First-principles data

formula & space group & case & experimental value & theory & remark & result \\
\hline
monoclinic V₅F₁₂ & P2, no. 3 & - & - & r2SCAN+rVV10 & - & formation energy per atom -3.17 eV per atom \\
orthorhombic bismuth indate & Pnma, no. 62 & - & - & hybrid DFT (HSE06) & - & calculated smallest direct gap 3.79 eV; calculated band gap in the presence of spin-orbit coupling 3.37 eV; ρ 9.04 g/cm^3; E_hull (compound itself excluded from the hull) 59 meV atom⁻¹ \\
tetragonal Ba₃Br₂F₄ & I4/mmm, no. 139 & - & - & PBE0 & - & calculated E_g 6.94 eV \\
Fe2B7 & C2/m & double counting: fixed, kelvin: 600 & - & PBEsol+DMFT at 600 K with a fixed double counting & - & magnetic-ion contribution to the states at the poorer edge of the DMFT gap (0 if there is no gap or a wide band sets it) 0.0 % \\
orthorhombic U₃B₂N₃ & Cmmm, no. 65 & - & - & DFT (r2SCAN) & - & ρ 12.64 g/cm^3; E_hull (compound itself excluded from the hull) 12 meV atom⁻¹; cohesive energy E_c 6.67 eV per atom; total DOS at the Fermi energy 0.56 per eV per atom \\
tetragonal Ti₂VN₃ & I4/mmm, no. 139 & - & - & DFT (r2SCAN) & - & ρ 5.57 g/cm^3; E_hull (compound itself excluded from the hull) 23 meV atom⁻¹; cohesive energy E_c 6.46 eV per atom; total DOS at the Fermi energy 0.33 per eV per atom \\
tetragonal PrFe₃CoSi₄ & I4/mmm, no. 139 & - & - & DFT (r2SCAN) & 4f moments left out & net magnetic moment μ 0.00 μB/atom \\
CeIr2 & Fd-3m & no spin & - & DFT-PBE & - & ρ 15.73 g/cm^3; cohesive energy E_c 7.12 eV per atom; total DOS at the Fermi energy 1.82 per eV per atom \\
orthorhombic MnSI & Pmmn, no. 59 & - & - & r2SCAN+rVV10 & - & maximum local magnetic moment 3.85 μ_B; volume magnetization μ_0M 0.59 T; absolute value of the spin polarization at E_F 100 %; min(E_non-FM) − E_FM 12 meV per magnetic atom \\
rhombohedral RbAgAc₂Se₄ & R3̄m, no. 166 & - & - & r2SCAN+rVV10 & - & net magnetic moment μ 0.00 μB/atom \\
Gd2OS2 & P21/c & - & - & DFT-PBE & - & calculated E_g 1.83 eV \\
hexagonal WCoP₂ & P6₃/mmc, no. 194 & - & - & DFT (r2SCAN) & - & net magnetic moment μ 0.00 μB/atom \\
AgBO2 & P21/c & - & - & r2SCAN+rVV10 & - & ρ 5.58 g/cm^3; E_hull (compound itself excluded from the hull) 53 meV atom⁻¹; cohesive energy E_c 5.45 eV per atom \\
tetragonal ZrTi₂Sn & P4₂/mmc, no. 131 & - & - & DFT (r2SCAN) & - & calculated E_g 0.00 eV \\
rhombohedral La₂SnS & R3̄m, no. 166 & - & - & DFT-PBE & - & net magnetic moment μ 0.00 μB/atom \\
monoclinic manganese metavanadate & P2₁/c, no. 14 & - & MnV2O6 (C2/m): formation enthalpy = -477.9 kcal/mol (powder, 298.15 K, from the elements, solution calorimetry) & r2SCAN+U & - & formation energy per atom -2.28 eV per atom \\
orthorhombic CoNi₅In₂ & Amm2, no. 38 & - & - & DFT (r2SCAN) & - & mean atomic volume 12.8 A^3/atom \\
Li2Se & P63/mmc & - & Li2Se (Fm-3m): formation enthalpy = -419.2 kJ/mol (298.15 K) & r2SCAN+D4 & - & formation energy per atom -1.27 eV per atom \\
monoclinic Lu₂VW₂Si₄ & P2₁/c, no. 14 & - & - & DFT-PBE & - & K_0 163 GPa \\
antiperovskite Ca₃GeN & - & - & volume = 21.53 Å³/atom (diffraction) & DFT (r2SCAN) & - & mean atomic volume 22.0 A^3/atom \\
hexagonal ScNi₂Ga & P6₃/mmc, no. 194 & - & ScNi2Ga (Fm-3m): volume = 13.67 Å³/atom (diffraction) & DFT-PBE & - & mean atomic volume 14.7 A^3/atom \\
tetragonal Sc₂NiGa₈ & P4/mmm, no. 123 & - & - & DFT (r2SCAN) & - & mean atomic volume 16.3 A^3/atom \\
hexagonal Li₂Gd₂GaGe & P6̄m2, no. 187 & - & - & DFT (r2SCAN) & - & K_0 57 GPa \\
trigonal ScHfBe₄C₄ & P3̄m1, no. 164 & - & - & r2SCAN+rVV10 & - & K_0 204 GPa \\